Calculated properties

* Ba8LaYN10 [P4]: MACE-MPA-0 (machine-learned potential) average volume per atom 22 Å^3/atom
* orthorhombic KNaBi2Ti4O12 [Amm2]: SevenNet-0 (machine-learned potential) average volume per atom 14 Å^3/atom
* tetragonal Sr3TiFe2O9 [P4/mmm]: DFT-PBEsol average volume per atom 11 Å^3/atom
* hexagonal antimony selenoiodide [P6_3mc]: DFT (LDA) average volume per atom 31 Å^3/atom [lab value: SbSeI (Pnma): volume 31.15 Å³/atom (diffraction)]